Computed values

PBEsol run on L10 TiGa finished: bulk modulus K = 129 GPa
SevenNet-l3i5 (machine-learned potential) run on NbRuCo2 in P4/mmm finished: bulk modulus K = 214 GPa
PBEsol run on Pd2In3 in P-3m1 finished: bulk modulus K = 108 GPa
PET-OMAD-S (machine-learned potential) run on Ta2RuCu in I4/mmm finished: bulk modulus K = 216 GPa
PET-OMAD-S (machine-learned potential) run on BaMg2SbAs in C2/m finished: bulk modulus K = 41 GPa
PBEsol run on WSiC2 in R3m finished: bulk modulus K = 233 GPa
PET-OMAD-S (machine-learned potential) run on TaTi3C4 in Pm-3m finished: bulk modulus K = 259 GPa
PBEsol run on B3 AlP finished: bulk modulus K = 87 GPa; vs experiment: bulk modulus 95 GPa
PET-OMAD-S (machine-learned potential) run on VRuN in P4/nmm finished: bulk modulus K = 297 GPa
PBEsol run on SrH2 in Fm-3m finished: bulk modulus K = 38 GPa; vs experiment: SrH2 (P63/mmc): bulk modulus 42.4 GPa (extrapolated to zero pressure from above about 7 GPa, at room temperature, by x-ray diffraction under compression, on a powder)
PBEsol run on Cs3RbI4 in Pm-3m finished: bulk modulus K = 10 GPa
rev-vdW-DF2 run on Ge2STe in R3m, under biaxial strain of +1% in the (0001) plane finished: bulk modulus K = 38 GPa
PET-OMAD-S (machine-learned potential) run on C15 NaPt2 finished: bulk modulus K = 138 GPa
PET-OMAD-S (machine-learned potential) run on AuIn2 in Fm-3m finished: bulk modulus K = 68 GPa
PBEsol run on InAl2P2As in P3m1 finished: bulk modulus K = 74 GPa
PBEsol run on L21 AuAgZn2 finished: bulk modulus K = 130 GPa
PBEsol run on hcp Hf finished: bulk modulus K = 115 GPa; vs experiment: bulk modulus 108.5 GPa (polycrystal average from elastic constants)
GFN1-xTB (tight binding) run on Al4AsP3 in P-43m finished: bulk modulus K = 70 GPa
LDA run on B2 BePd in Pm-3m finished: bulk modulus K = 207 GPa
PET-OMAD-S (machine-learned potential) run on wurtzite GaP in P63mc finished: bulk modulus K = 77 GPa; vs experiment: GaP (F-43m): bulk modulus 88.7 GPa
PBEsol run on LiYS2 in R-3m finished: bulk modulus K = 53 GPa
PET-OMAD-S (machine-learned potential) run on Al2S3 in Cc finished: bulk modulus K = 34 GPa
PBEsol run on zinc-blende BP in F-43m, at 10 GPa finished: bulk modulus K = 206 GPa; vs experiment: BP (zinc blende, F-43m) at ambient pressure: bulk modulus 173 GPa (elastic measurements)
SevenNet-0 (machine-learned potential) run on In2AlPAs2 in I-4m2 finished: bulk modulus K = 58 GPa